Simulation summary

We ran HSE06 on CaO5PdSr2 [#71] and found that its calculated minimum vertical band gap is 1.782 eV.
When HgS4Zn3 [#156] (+1% (0001) biaxial strain) is calculated with HSE06, the calculated minimum vertical band gap is 1.904 eV and the hole effective mass (harmonic mean over directions) is 0.521 m_e.
When Cu3Mg2O6Sb [#167] ((10-10) in-plane biaxial strain of -2.4%, no out-of-plane cell relaxation) is calculated with HSE06, the calculated minimum vertical band gap is 2.750 eV.
We ran HSE06 on 3R-CuLaO2 ((11-20) in-plane biaxial strain of +3%, no out-of-plane cell relaxation) and found that its calculated minimum vertical band gap is 4.027 eV, its hole effective mass (harmonic mean over directions) is 2.858 m_e, its ΔE vs. the undeformed cell is 24.64 meV/atom and its average of the two in-plane principal stresses (tension taken as positive) is 6.805 GPa.
When C18H16Cl2N4Pd [#2] (at 1.5 GPa) is calculated with r2SCAN+D3(BJ), the calculated minimum vertical band gap is 2.819 eV.
When C [Fd-3m] is calculated with HSE06@PBE, the calculated minimum vertical band gap is 6.925 eV. When it is measured, the smallest direct gap is 7.12 eV (diamond, onset of direct absorption, natural diamond, optical absorption).
When Al2GaO6Sc [#164] (uniaxial [0001] strain of -3%) is calculated with GW (G₀W₀@PBE), the calculated minimum vertical band gap is 5.484 eV.
We ran HSEsol on C3Ge4Si [#121] (+1.5% (100) biaxial strain) and found that its calculated minimum vertical band gap is 0.929 eV.
We ran HSE06 on O2Pb [#141] (+2% (100) biaxial strain) (remark: doubtful) and found that its calculated minimum vertical band gap is 1.213 eV.
We ran HSE06+D3 on Br4Cl2LuY [#5] ((001) in-plane biaxial strain of +1.5%, no out-of-plane cell relaxation) and found that its calculated minimum vertical band gap is 5.535 eV, its ΔE vs. the undeformed cell is 2.031 meV/atom and its average of the two in-plane principal stresses (tension taken as positive) is 0.564 GPa.
When Cd3S2Te [#186] is calculated with HSE06, the calculated minimum vertical band gap is 0.840 eV.
We ran HSE06+D3 on C6H12N2PdS4 [#2] (at 3 GPa) and found that its calculated minimum vertical band gap is 3.474 eV.
When BaO9Sr2Ti3 [#164] is calculated with r²SCAN, the calculated minimum vertical band gap is 2.457 eV.
When AlO [Imm2] (-2% biaxial strain in the (010) plane) is calculated with vdW-DF2, the calculated minimum vertical band gap is 3.051 eV.
We ran HSE06 on α-AgGaO2 (uniaxial [0001] strain of +1.6%) and found that its calculated minimum vertical band gap is 3.216 eV, its ΔE vs. the undeformed cell is 3.716 meV/atom and its σ (uniaxial, tension positive) is 6.264 GPa. Experiment gives unstrained AgGaO2 (Pna21) a band gap of 2.19 eV (powder).
When Ag2Al2S3Te [C2] (+0.8% uniaxial strain along [001]) is calculated with evGW0@r2SCAN, the calculated minimum vertical band gap is 2.922 eV.
When BaTa2As2O11 [R-3m] (+3% shear strain between [1-100] and [11-20]) is calculated with HSE06, the calculated minimum vertical band gap is 4.280 eV.
When Cu2HgS4Si [#121] (at 8 GPa) is calculated with HSE06, the calculated minimum vertical band gap is 1.897 eV and the hole effective mass (harmonic mean over directions) is 0.533 m_e.
We ran GW (G₀W₀@r2SCAN) on MgSe3TeZn3 [#44] and found that its calculated minimum vertical band gap is 2.244 eV.
We ran SCAN on Ba2Al2O5 [P4/mmm] and found that its calculated minimum vertical band gap is 1.474 eV.
We ran WC on tetragonal BaO3Ti (+5.4% shear deformation between [100] and [001]) and found that its calculated minimum vertical band gap is 2.338 eV. Experimentally, unstrained BaO3Ti (tetragonal, P4mm) has a smallest direct gap of 3.13 eV (single crystal, 298 K, from k^2 extrapolation, optical absorption edge).
When Se8TiZr3 [#65] (uniaxial [010] strain of +3%) is calculated with GFN1-xTB (tight binding) (remark: doubtful: the gap is so narrow that the bands may be crossed or inverted), the calculated minimum vertical band gap is 0.018 eV.
When C8H10ClN3O [#2] (at 0.5 GPa) is calculated with DD-RSH-CAM, the calculated minimum vertical band gap is 5.260 eV.
We ran PBEsol on BiCdPSr2 [#36] and found that its calculated minimum vertical band gap is 0.224 eV.
When C28H14I2N4 [#2] is calculated with HSE06+D3(BJ), the calculated minimum vertical band gap is 0.328 eV.
We ran rSCAN on zinc blende GeSi (uniaxial [001] strain of +2%) and found that its calculated minimum vertical band gap is 1.894 eV.
When GeS2 [P21/c] is calculated with HSE06+D3, the calculated minimum vertical band gap is 3.908 eV.
When I4SW [#2] is calculated with MS0, the calculated minimum vertical band gap is 0.782 eV.
We ran LDA on O6S2Ti [#164] and found that its calculated minimum vertical band gap is 2.194 eV.
We ran DD-PBE0 on C2H5N7O4 [#14] and found that its calculated minimum vertical band gap is 4.701 eV.
When Al5As3Bi3In [#156] (in the InAl5As3Sb3 lattice) is calculated with HSE06, the calculated minimum vertical band gap is 0.385 eV.
We ran LDA on Mg2Se2Te5Zn5 [#160] (in the Mg2Cd5Se2Te5 lattice) and found that its calculated minimum vertical band gap is 0.364 eV.